crystal; space group; case; method; result; observed
lanthanum molybdenum oxide (LaMoO₄); I4₁/amd; -; HISS; largest on-site spin moment 0.456 μ_B; -
lanthanum copper fluoride (LaCuF₆); R-3; -; MVS; largest on-site spin moment 1.192 μ_B; -
barium nickel fluoride (Ba₂NiF₆); P-3m1; -; rMGGAC; largest on-site spin moment 1.786 μ_B; Ba2NiF6 (tetragonal, I4/mmm): ordered moment 1.9 μB (for Ni, 4.2 K)
tantalum vanadium molybdenum oxide (TaV₂MoO₆); R3; +0.8% biaxial strain in the (0001) plane; PBEsol+U; largest on-site spin moment 1.825 μ_B; -
Fe4Co4SiGe3; Cc; -; HSE12s; largest on-site spin moment 3.301 μ_B; -
K2MnF4; Fmmm; on the lattice of Rb2MnF4; DFT (LDA); largest on-site spin moment 4.791 μ_B; unstrained K2MnF4 (phase not stated): ordered moment 4.54 μB (for Mn, 4.2 K, neutron diffraction)
copper chromium aluminum selenide (CuCr₄AlSe₈); F-43m; -1% uniaxial strain along [110]; DFT-HSE06; largest on-site spin moment 3.192 μ_B; -
copper metavanadate (CuV₂O₆); P-1; -0.8% biaxial strain in the (001) plane; DFT-PBEsol; "largest on-site spin moment 0.562 μ_B; strain energy per atom 0.594 meV per atom; mean in-plane stress (negative in compression) -0.928 GPa"; unstrained CuV2O6 (triclinic, P-1): ordered moment 0.72 μB (for Cu, 0 K, powder neutron diffraction with NMR extrapolation)
orthorhombic lutetium nickelate; -; -; HSE12; largest on-site spin moment 1.100 μ_B; ordered moment 1.4 μB (for Ni, the larger of two Ni sites' moments, at 2 K, by neutron diffraction, on a powder)
chromium aluminum fluoride (CrAlF₆); P4/mmm; P4/mmm order with 33% unlike pairs; DFT-r2SCAN; "largest on-site spin moment 2.499 μ_B; energy relative to the ordered Fm-3m structure 22.22 meV per atom"; -
MnPdPtO6; P312; -; DFT-HSE06; largest on-site spin moment 3.052 μ_B; -
MnTiCl6; R-3; +2.25% shear strain between [11-20] and [0001]; DFT-HSE06; "largest on-site spin moment 4.573 μ_B; strain energy per atom 0.854 meV per atom; stress in shear 0.507 GPa"; -